Within GGA-PBEsol, fluorite-type SrCl2 (space group Fm-3m) is found to have an a-axis length of 6.906 angstrom, a ρ_calc of 3.196 g/cm³, an average nearest-neighbour interatomic distance of 2.991 angstrom, a shortest Sr–X distance (X in the first shell) of 2.991 angstrom and a maximum distance from Sr to its first-shell neighbors of 2.991 angstrom. Experimentally, it has a = 6.977 Å (fluorite type) and a density of 3.052 g/cm³ (cubic, 298 K).
Sc2SeTe2 (space group R-3m) was studied in vdW-DF-cx, where its E_f equals -1.43 eV atom⁻¹.
zincblende gallium nitride was studied in GGA-PBEsol, where its atomic volume equals 11.4 A^3/atom. Measurements on GaN (P63mc) find a volume of 11.52 Å³/atom (diffraction).
face-centered cubic copper was studied in PW91, where its single-crystal elastic constant C44 equals 87.11 GPa. When it is measured, the C44 is 75 GPa (cubic, single crystal, 298 K).
Within optB88-vdW, Ba2TiSnO6 (space group P4/mmm) is found to have a direction-averaged hole mass mh (harmonic mean) of 1.168 mₑ.
Within PET-OMat-S (machine-learned potential), K2Ag2SeTe (space group P4mm) (+2% biaxial strain in the (001) plane, other dimensions held) is found to have a ΔE vs. the undeformed cell of 3.825 meV atom⁻¹ and a mean in-plane stress (negative in compression) of 0.996 GPa.
4H-germanium (+1.2% biaxial strain in the (0001) plane) was studied in GFN1-xTB (tight binding), where its atomic volume equals 24.8 A^3/atom. In experiments on unstrained Ge (Fd-3m), the volume is 22.63 Å³/atom (diffraction).
Fe4CoNi3 (space group I4/mmm) (-1.5% uniaxial strain along [001]) was studied in MEAM (force field), where its ΔE vs. the undeformed cell equals 1.516 meV atom⁻¹ and its uniaxial normal stress (compression negative) equals -2.725 GPa.